Computed values

DFT-PBEsol run on InGa3N3As (space group P3m1), +2.4% uniaxial strain along [0001] finished: density of states within about 0.2 eV of the Fermi level = 0.114 states/eV per atom, energy relative to the unstrained cell = 4.400 meV/atom, uniaxial stress, positive in tension = 4.280 GPa
DFT-PBEsol run on tetragonal RbBr2I (space group No. 123) finished: volume = 55.5 Å³/atom
DFT-PBE run on orthorhombic Ti2NbVO8 (space group No. 47), biaxially strained by -1.5% in the (001) plane, cell otherwise fixed finished: density of states within about 0.4 eV of the Fermi level = 0.408 states/eV per atom, spin polarisation near the Fermi level = 57.81 %, largest spin moment on one atom = 1.035 μB, energy relative to the unstrained cell = 9.467 meV/atom, mean in-plane stress, positive in tension = -9.357 GPa
HSE06@PBE run on monoclinic Cs3Bi7Se12 (space group No. 8) finished: calculated smallest direct gap = 1.049 eV
PBE+D3(BJ) run on trigonal Sn2Mo2S7Se (space group No. 156), uniaxially strained by +1.5% along [11-20] finished: lattice constant a = 3.369 Å, lattice constant c = 24.06 Å, density = 5.094 g/cm³, mean distance to the nearest neighbour = 2.505 Å, shortest distance from Mo to its first shell of neighbours = 2.448 Å, longest distance from Mo to its first shell of neighbours = 2.467 Å
DFT-PBE run on orthorhombic sodium iron trifluoride (space group No. 63) finished: magnetic moment = 0.80 μB/atom
GFN1-xTB (tight binding) run on trigonal W4S5Se3 (space group No. 156) finished: calculated smallest direct gap = 1.329 eV
DFT-HSE06 run on Ba2TiSnO6 (space group P4/mmm), +1.5% uniaxial strain along [110] finished: calculated band gap = 3.20 eV
PET-MAD-S 1.6 (machine-learned potential) run on tetragonal Ba2SrTi3O9 (space group No. 99), +0.8% equibiaxial strain in (001) finished: volume = 12.7 Å³/atom
rigid-ion Morse (force field) run on monoclinic SnSi2O6 (space group No. 5) finished: volume = 14.8 Å³/atom
DFT-PBEsol run on monoclinic KInP2S7 (space group No. 5), biaxially strained by +3% in the (010) plane, cell otherwise fixed finished: calculated band gap = 2.04 eV
PBE+U run on SrV2P4O14 (space group P-1) finished: largest spin moment on one atom = 1.910 μB
PET-OMat-S (machine-learned potential) run on gallium nitride, biaxially strained by +1.5% in the (0001) plane, cell otherwise fixed (remark: without LO-TO splitting) finished: highest zone-center phonon = 650 cm-1 [lab value: unstrained GaN (P63mc): highest zone-centre phonon = 692 cm⁻¹ (300 K, inelastic x-ray scattering)]
DFT-PBEsol run on YCoGe5 (space group P4/mmm) (remark: doubtful: it includes the strain energy of another functional's geometry) finished: formation energy = -0.30 eV/atom
DFT (LDA) run on t-selenium, -3.6% equibiaxial strain in (0001) finished: volume = 21.7 Å³/atom [lab value: unstrained Se (P3121): volume = 27.26 Å³/atom (diffraction)]
DFT-PBEsol run on orthorhombic Hf2ZrTiO8 (space group No. 21), +0.5% equibiaxial strain in (001) finished: electron effective mass = 0.86 m_e
DFT-PBE run on copper (remark: doubtful) finished: longitudinal speed of sound in a polycrystal = 4.886 km/s, transverse speed of sound in a polycrystal = 2.433 km/s, elastic Debye temperature = 356.1 K [lab value: longitudinal speed of sound = 4759 m/s (fcc, bulk waves), transverse speed of sound = 2300 m/s, or 2.3 km/s (298 K), Debye temperature = 343 K (compiled low-temperature limit)]
DFT-PBE run on rhombohedral TaNbCN (space group No. 160), -1% equibiaxial strain in (10-10) finished: calculated band gap = 0.00 eV
LAK run on trigonal CrHf4NbN6 (space group No. 164) finished: density of states within about 0.4 eV of the Fermi level = 0.292 states/eV per atom, spin polarisation near the Fermi level = -6.47 %, largest spin moment on one atom = 2.277 μB
rVV10 run on monoclinic TiPtSe4 (space group No. 10) finished: shear modulus (Hill average) = 19.31 GPa, Young's modulus (Hill average) = 50.10 GPa
DFT-PBEsol run on Na2O (space group Pn-3m), on the lattice of Ag2O (remark: doubtful) finished: hole mass (harmonic mean over directions) = 0.779 m_e
SevenNet-l3i5 (machine-learned potential) run on Sr2NbSnO6 (space group C2/m) finished: volume = 13.9 Å³/atom
DFT-r2SCAN run on monoclinic TiNbGe2Si2 (space group No. 5), biaxially strained by +1.6% in the (100) plane, cell otherwise fixed finished: density of states within about 0.2 eV of the Fermi level = 0.296 states/eV per atom
PBE+U run on orthorhombic Ca2Mn2CuO5 (space group No. 65) finished: largest spin moment on one atom = 4.380 μB